First-principles data

Compound, Symmetry, System, Theory, Result, measured
B₂LaOs₂, I4/mmm, -, r²SCAN, E_form -0.43 eV atom⁻¹, -
TiVC2, P63/mmc, no spin, r²SCAN, cell volume per atom 9.5 Å³ per atom, -
RbF, P63/mmc, -, GGA-PBE, density ρ 3.04 g/cm3; cohesive energy E_c 3.59 eV atom⁻¹, "RbF (Fm-3m): cohesive energy = 3.7 eV per atom (from formation heats); RbF (halite type, Fm-3m): density = 3.86 g/cm³"
LaO₆TaTh, Cc, -, HSE, theoretical smallest valence-to-conduction band separation at the same k-point 5.63 eV, -
MnPdCl6, R-3, -, r2SCAN+U, theoretical smallest valence-to-conduction band separation at the same k-point 1.03 eV, -
CaV2O5, Pmmn, -, r²SCAN, density ρ 3.70 g/cm3; signed distance to the hull of all other phases (positive above) -13 meV per atom; cohesive energy E_c 6.12 eV atom⁻¹, -
AgCaSb, Pnma, -, GGA-PBE, cell volume per atom 25.3 Å³ per atom, volume = 24.75 Å³/atom (diffraction)
BaNi₃O₆, C2/m, -, r2SCAN+U, theoretical smallest valence-to-conduction band separation at the same k-point 1.07 eV, -